1. YRu3GaBi in P-6m2: PBE DOS within ~0.2 eV of EF 1.155 states/eV per atom, maximum spin magnetic moment on a single atom 0.000 μB
2. Sr2ZrSnO6 in Fm-3m: rVV10 calculated band gap Eg 4.11 eV
3. La2MnAlSe6 in P4/mmm: PBE total magnetic moment per atom 0.38 μB/atom
4. AgAuB4C4 in P2/m: PBE crystallographic density Dx 5.574 g/cm3, avg. NN distance rNN 1.690 Å, lattice parameter a 4.654 Å, b-axis length 2.740 Å, c lattice constant 9.255 Å, cell angle beta (conventional cell) 90.16 deg
5. In4As3N in P-43m: GFN1-xTB (tight binding) V/N 24.6 Å³/atom
6. LaPd2Ga3 in P6/mmm: PET-OMat-S (machine-learned potential) V/N 18.8 Å³/atom; vs lab value: volume = 18.29 Å³/atom (diffraction)
7. RuPb2TaO6 in Fm-3m: PBE DOS within ~0.2 eV of EF 0.332 states/eV per atom, spin polarization P close to the Fermi level -81.53 %, maximum spin magnetic moment on a single atom 0.759 μB
8. SiGe in P63/mmc: GFN1-xTB (tight binding) bulk modulus B 105 GPa
9. RuCoNiSi6 in P3m1, under uniaxial strain of -2% in the [1-100] direction: PBEsol mean lateral strain ε_lat 0.720 %
10. InGaNSb in Pmm2: PBE (remark: without LO-TO splitting) ω_max(Γ) 520 cm^-1
11. InSe, 2D sheet, εxx = +4%, other strain components zero, x ∥ shortest lattice vector: rSCAN calculated lowest direct band-gap energy E_dir 2.172 eV
12. S in P3121: GW (G0W0 from PBEsol) calculated band gap Eg 3.02 eV; vs lab value: S (orthorhombic, Fddd): band gap = 2.6 eV
13. HgZn2SeTe2 in P3m1: PET-OMAD-S (machine-learned potential) bulk modulus B 49 GPa
14. Ta2O5 in I4/mmm: PBE0@PBE calculated band gap Eg 4.12 eV; vs lab value: Ta2O5 (phase not stated): band gap = 3.85 eV (crystalline)
15. AlTaO4 in C2/m, +3% uniaxial strain along [010]: PBE lattice parameter a 12.13 Å, b-axis length 3.926 Å, c lattice constant 6.476 Å, crystallographic density Dx 6.131 g/cm3, avg. NN distance rNN 1.881 Å, min. Al–1NN distance 1.830 Å; vs lab value: AlTaO4 (C2/m): a = 12.135, b = 3.776, c = 6.449 Å (database entry for the structure in Z. Anorg. Allg. Chem. 596, on the paper's own axes); unstrained AlTaO4 (alumotantite, Pbcn): density = 7.47 g/cm³
16. berlinite (AlPO4) in P3221: PBEsol (remark: without LO-TO splitting) ω_max(Γ) 1199 cm^-1
17. SnSb in P4/mmm, under uniaxial strain of +0.75% in the [110] direction: PBE+D3(BJ) V/N 28.2 Å³/atom; vs lab value: unstrained SnSb (Fm-3m): volume = 28.79 Å³/atom (diffraction)
18. kyawthuite (BiSbO4) in C2/c, -1% (001) biaxial strain: PET-OMat-S (machine-learned potential) strain energy Es 1.923 meV/atom, ⟨σ∥⟩ (tension positive) -2.271 GPa
19. PbSnBr6 in P312: rev-vdW-DF2 Hill-averaged shear modulus GH 2.57 GPa, E_Hill 7.04 GPa, C11 17.24 GPa, C12 9.72 GPa, C13 2.61 GPa
20. wurtzite AlN, under an applied pressure of 10 GPa: PBEsol lattice parameter a 3.078 Å, c lattice constant 4.909 Å, crystallographic density Dx 3.380 g/cm3, avg. NN distance rNN 1.868 Å, min. NN distance for Al 1.868 Å; vs lab value: AlN (wurtzite, P63mc) at ambient pressure: a = 3.11, c = 4.98 Å (300 K), density = 3.26 g/cm³ (300 K)
21. TiS2 in P-3m1, +1.2% (0001) biaxial strain: PBE+D3(BJ) average Fermi velocity 3.075 10⁵ m/s, strain energy Es 2.302 meV/atom, ⟨σ∥⟩ (tension positive) 1.945 GPa
22. Ag3CuNi2Sn2 in P-4m2: PBE DOS within ~0.2 eV of EF 0.433 states/eV per atom
23. AuSbS2 in R-3m: PBE DOS within ~0.2 eV of EF 0.285 states/eV per atom, average Fermi velocity 6.414 10⁵ m/s
24. GeSSe, 2D sheet, strained +1.5% along both in-plane axes: LDA (remark: doubtful) E_vac − E_CBM 6.09 eV